Calculated properties

| Formula | Space group | Case | Theory | Remark | Result | measured |
|---|---|---|---|---|---|---|
| orthorhombic InAlPSb | Pmm2 | - | PBEsol | - | atomic volume 21.6 Å3/atom | - |
| cubic tantalum metal | Im-3m | - | r2SCAN | - | C<sub>44</sub> 73.11 GPa | C44 = 81.8 GPa (single crystal, 298 K) |
| monoclinic ordered PdGe<sub>0.5</sub>Si<sub>0.5</sub> | P2<sub>1</sub>/m | - | PBEsol | - | mean Pd-site bond distance (CN = 10) 2.691 Å | - |
| orthorhombic PtPdSi<sub>2</sub> | Pmc2<sub>1</sub> | under uniaxial strain of +0.75% in the [010] direction | PBE | - | density of states within about 0.2 eV of the Fermi energy 0.253 states/eV per atom; strain energy E<sub>s</sub> 0.388 meV per atom; uniaxial stress σ (positive in tension) 1.220 GPa | - |
| monoclinic InGaAlN<sub>3</sub> | Cm | - | SevenNet-0 (machine-learned potential) | - | atomic volume 12.7 Å3/atom | - |
| cubic sulphur | Pm-3m | - | PET-OMat-S (machine-learned potential) | - | longitudinal wave velocity of the polycrystalline aggregate 6.278 km s⁻¹; polycrystalline transverse sound velocity 2.765 km s⁻¹; θ<sub>D</sub> from the mean sound velocity 359.8 K | S (α, orthorhombic, Fddd): Debye temperature = 527 K (298 K) |
| tetragonal BaSrZr<sub>2</sub>O<sub>6</sub> | P4/mmm | - | SCAN | doubtful: it includes the strain energy of another functional's geometry | formation energy from the elements -3.66 eV/atom | - |
| tetragonal WNi | P4/mmm | -2.4% isotropic strain within the (001) plane | PET-OMat-S (machine-learned potential) | - | lowest zone-centre optic mode frequency (negative when imaginary) 164.1 cm^-1 | - |
| tetragonal Co<sub>2</sub>FeIn | P4/mmm | - | r2SCAN | doubtful: it includes the strain energy of another functional's geometry | formation energy from the elements -0.02 eV/atom | - |
| orthorhombic zirconium dioxide | Pca2<sub>1</sub> | - | PBE | - | unit-cell edge length a 5.324 Å; b-axis length 5.102 Å; c lattice constant 5.130 Å; mass density 5.873 g/cm³; average nearest-neighbour interatomic distance 2.077 Å | a = 5.26, b = 5.068, c = 5.077 Å (diffraction, on the paper's own axes); ZrO2 (monoclinic, P21/c): density = 5.83 g/cm³ (theoretical density) |
| LiAg7O4 | C2/m | -1.5% biaxial strain in the (100) plane | SevenNet-l3i5+D3(BJ) (machine-learned potential) | doubtful: it relaxed to a cell whose proportions differ from the given one's by over 8% | atomic volume 17.2 Å3/atom | - |
| Sn2WMoSe8 | Imm2 | -2.4% uniaxial strain along [001] | PBEsol | - | density of states within about 0.4 eV of the Fermi energy 0.274 states/eV per atom | - |